Simulation summary

formula, symmetry, system, functional, atomic volume [Å³ per atom], measured
YbAu, Pm-3m, -, r2SCAN meta-GGA, 22.6, volume 23.02 Å³/atom (diffraction)
MnIF7, C2/m, -, r2SCAN meta-GGA, 14.9, -
Li4Ti3O8 (lithium titanium oxide), F222, -, r2SCAN+U, 9.4, -
MgCd2S3 (magnesium cadmium sulfide), Immm, -, r2SCAN+rVV10, 19.3, -
hexagonal BaTiS3, P63/mmc, -, r2SCAN meta-GGA, 23.3, volume 22.92 Å³/atom (diffraction)
SrPbTi2O6 (strontium lead titanium oxide), R3m, -, r2SCAN meta-GGA, 12.2, -
Y2MgVO6 (yttrium magnesium vanadium oxide), P21/c, -, r2SCAN+U, 11.1, -
NaY2I6 (sodium yttrium iodide), P312, -, r2SCAN+rVV10, 38.9, -
K6TlP3, P1, -, r2SCAN+rVV10, 31.9, -
Ca2AuO2Cl, R-3m, -, r2SCAN+rVV10, 18.6, -
intermetallic Sc2PdAl3, P63/mmc, -, r2SCAN meta-GGA, 17.4, -
intermetallic BaIr2Al2, I4/mmm, -, r2SCAN meta-GGA, 20.9, -
Tl2PbHgF6 (thallium lead mercury fluoride), R3, -, r2SCAN+rVV10, 18.1, -
La4Sn9Ge (lanthanum tin germanide), Amm2, -, r2SCAN meta-GGA, 28.0, -
Li4Mn2AgAs3 (lithium manganese silver arsenide), Imm2, -, r2SCAN meta-GGA, 17.0, -
MnFe3B, Cmcm, -, r2SCAN meta-GGA, 10.6, -
AgMnF5 (silver manganese fluoride), C2/c, -, r2SCAN meta-GGA, 14.6, -
intermetallic La6NiCdSn, Immm, -, r2SCAN meta-GGA, 31.5, -
Sr2CoSbO6, R-3, no spin, r2SCAN meta-GGA, 11.8, -
intermetallic ThPd, Pnma, -, r2SCAN meta-GGA, 24.4, volume 24.25 Å³/atom (diffraction)
1T-Ta2CS2, -, -, r2SCAN+rVV10, 16.0, -
Na2PtO3, C2/m, -, DFT (PBE), 11.7, Na2PtO3 (C2/c): volume 11.23 Å³/atom (diffraction)
Zr4GeTe2, I4/mcm, -, DFT (PBE), 22.8, -
intermetallic CeNi2Bi2, C2/m, -, DFT (PBE), 22.1, -
intermetallic LaNiIn4, Cmcm, -, DFT (PBE), 23.6, volume 22.78 Å³/atom (diffraction)
Ni3SbO6, P1, -, r2SCAN+U, 10.3, -
LaAuSi (lanthanum gold silicide), P63/mmc, -, r2SCAN meta-GGA, 23.4, -
RbLaHf2O6 (rubidium lanthanum hafnium oxide), Amm2, no spin, r2SCAN+rVV10, 13.9, -
intermetallic LiEuCdIn, F-43m, -, r2SCAN meta-GGA, 23.5, -
antiperovskite Eu3PbO, -, -, r2SCAN meta-GGA, 25.5, -
ScNiGe, P63/mmc, -, r2SCAN meta-GGA, 15.4, -
K4Te2(CO3), P-6m2, -, r2SCAN meta-GGA, 27.3, -